DFT results

Q: What does PBE+D3(BJ) give for WMoP2Cl2 [P-6m2] (at 6 GPa)?
A: The volume per atom is 15.6 A^3/atom.

Task: estimate the r²SCAN result for CuGa2 [P4/mmm].
Answer: volume per atom 16.3 A^3/atom
Measurements on CuGa2 (P4/mmm) find a volume of 15.59 Å³/atom (diffraction).

Q: What does PET-OMAD-S (machine-learned potential) give for La2Sr3K2O7 [Immm]?
A: The volume per atom is 18.1 A^3/atom.

Task: estimate the GGA-PBE result for SnHgSTe [R3m].
Answer: volume per atom 26.8 A^3/atom

Task: estimate the DFT-LDA result for SnZrBa2O6 [P4/mmm].
Answer: volume per atom 14.0 A^3/atom

Task: estimate the SevenNet-l3i5+D3(BJ) (machine-learned potential) result for LuSi2NbO8 [I-4m2] (ε_biax = -3% in the (001) plane).
Answer: volume per atom 10.5 A^3/atom

Task: estimate the MACE-MPA-0 (machine-learned potential) result for AlGa4BN6 [Cm].
Answer: volume per atom 10.5 A^3/atom

Task: estimate the MACE-MPA-0+D3(BJ) (machine-learned potential) result for Zn2Pb3Mg3S8 [C2/m].
Answer: volume per atom 20.5 A^3/atom

Q: What does PET-OMat-S (machine-learned potential) give for ZnMnS2 [Cm]?
A: The volume per atom is 21.2 A^3/atom.

Q: What does PET-OMAD-S (machine-learned potential) give for Na4CdTl3 [P-4m2]?
A: The volume per atom is 25.1 A^3/atom.

Q: What does PET-OMat-S (machine-learned potential) give for HZO [P-4m2] (ε_biax = -1.5% in the (001) plane)?
A: The volume per atom is 11.1 A^3/atom.

Q: What does GGA-PBE give for InSbPAs [Pmm2]?
A: The volume per atom is 24.5 A^3/atom.

Task: estimate the DFT-LDA result for Sc2Sb2SeTe5 [Cm].
Answer: volume per atom 29.4 A^3/atom

Task: estimate the optB88-vdW result for Ti2Co [Fm-3m].
Answer: volume per atom 16.1 A^3/atom
In the lab, Ti2Co (Fd-3m) shows a volume of 12.70 Å³/atom (diffraction).

Task: estimate the PET-OMAD-S (machine-learned potential) result for NbTaLi2O6 [R-3].
Answer: volume per atom 10.6 A^3/atom

Q: What does GGA-PBE give for Sn3SiC4 [P-43m]?
A: The volume per atom is 14.7 A^3/atom.

Q: What does r²SCAN give for WTa2N3 [P3]?
A: The volume per atom is 11.3 A^3/atom.

Task: estimate the CHGNet 0.3.0 (machine-learned potential) result for PtAuNiAl [Pmmm] (at 9 GPa).
Answer: volume per atom 13.9 A^3/atom

Task: estimate the GGA-PBEsol result for dinickel germanide [P6_3/mmc] (under uniaxial strain of +1% in the [0001] direction).
Answer: volume per atom 11.5 A^3/atom

Q: What does WC give for copper monotelluride [P6_3/mmc]?
A: The volume per atom is 24.8 A^3/atom.
In experiments on CuTe (Pmmn), the volume is 22.45 Å³/atom (diffraction).

Q: What does GGA-PBEsol give for bismuth antimonide [P6_3/mmc]?
A: The volume per atom is 31.5 A^3/atom.

Q: What does PET-MAD-S 1.6 (machine-learned potential) give for omega-zirconium [P6/mmm]?
A: The volume per atom is 23.2 A^3/atom.
Experiment gives Zr (Im-3m) a volume of 23.72 Å³/atom (diffraction).

Task: estimate the PET-OMAD-S (machine-learned potential) result for WVSi4 [Cmmm].
Answer: volume per atom 13.0 A^3/atom

Task: estimate the MACE-MPA-0 (machine-learned potential) result for In2Ba3O6 [I4/mmm].
Answer: volume per atom 18.1 A^3/atom
Experimentally, In2Ba3O6 (I4/mmm) has a volume of 17.33 Å³/atom (diffraction).